Sc2GaAlS6 in Cm by GGA-PBEsol -> orientationally averaged effective hole mass (harmonic average) 0.531 m_e
rock-salt sodium bromide by GGA-PBE -> orientationally averaged effective hole mass (harmonic average) 1.052 m_e, arithmetic mean of the Voigt and Reuss shear moduli 11.13 GPa, Hill Young's modulus E$_{H}$ 28.01 GPa, elastic tensor component C$_{11}$ 37.74 GPa, elastic tensor component C$_{12}$ 10.10 GPa, elastic tensor component C$_{44}$ 9.63 GPa; vs lab value: shear modulus = 11.6 GPa, Young's modulus = 28 GPa (cubic, 293 K, polycrystal average from single-crystal data), C11 = 40.12 GPa (NaCl structure, single crystal, 298 K, adiabatic, ultrasonic), C12 = 10.13 GPa (NaCl type, single crystal, 298 K, adiabatic), C44 = 10.17 GPa (single crystal, 240 K)
Zn$_{5}$HgTe$_{6}$ in Cm by GGA-PBEsol -> orientationally averaged effective hole mass (harmonic average) 0.158 m_e, arithmetic mean of the Voigt and Reuss shear moduli 22.29 GPa, Hill Young's modulus E$_{H}$ 58.16 GPa, Hill-averaged Poisson ratio 0.305, longitudinal sound velocity v$_{l}$ (polycrystalline) 3.570 km/s
SnGeSi2O8 in Pm by LDA -> orientationally averaged effective hole mass (harmonic average) 1.393 m_e
ordered NaTa$_{0.5}$Nb$_{0.5}$O$_{3}$ in R3 by GGA-PBEsol (remark: doubtful) -> orientationally averaged effective hole mass (harmonic average) 4.553 m_e
CdZnCl4 in C2/m by PBE+D3(BJ) (remark: doubtful) -> orientationally averaged effective hole mass (harmonic average) 1.365 m_e
Ag$_{3}$ClF$_{2}$ in I4/mmm by SCAN -> orientationally averaged effective hole mass (harmonic average) 0.639 m_e
K3SO2 in P3 by LDA -> orientationally averaged effective hole mass (harmonic average) 2.338 m_e
PbSi$_{5}$C$_{6}$ in Cm by GGA-PBEsol -> orientationally averaged effective hole mass (harmonic average) 0.690 m_e
InGaSe2 in R3m by GGA-PBE -> orientationally averaged effective hole mass (harmonic average) 0.125 m_e
WCu$_{2}$S$_{2}$Se$_{2}$ in Fmm2, nanosheet, 2 monolayers by PBE+D3(BJ) -> orientationally averaged effective hole mass (harmonic average) 0.595 m_e
Al$_{2}$Sc$_{2}$YN$_{5}$ in C2/m by GGA-PBEsol -> orientationally averaged effective hole mass (harmonic average) 0.412 m_e, mixing energy relative to YSc$_{4}$N$_{5}$ and YAl$_{4}$N$_{5}$ in the C2/m structure 63.94 meV/atom
Si$_{3}$CO$_{8}$ in C2 by GGA-PBEsol -> orientationally averaged effective hole mass (harmonic average) 2.240 m_e, arithmetic mean of the Voigt and Reuss shear moduli 49.63 GPa, Hill Young's modulus E$_{H}$ 99.05 GPa, maximum zone-centre vibrational frequency of the computational cell 1172 1/cm, mixing energy relative to SiO$_{2}$ and CO$_{2}$ in the P41212 structure 33.48 meV/atom, Hill-averaged Poisson ratio -0.002
ScAgP2S6 in P-31c by PBE+D3(BJ) -> orientationally averaged effective hole mass (harmonic average) 1.613 m_e
ScIn$_{2}$LaO$_{6}$ in R3 by GGA-PBEsol (remark: doubtful) -> orientationally averaged effective hole mass (harmonic average) 2.422 m_e
YSc2In2N5 in Immm by GGA-PBE -> orientationally averaged effective hole mass (harmonic average) 0.429 m_e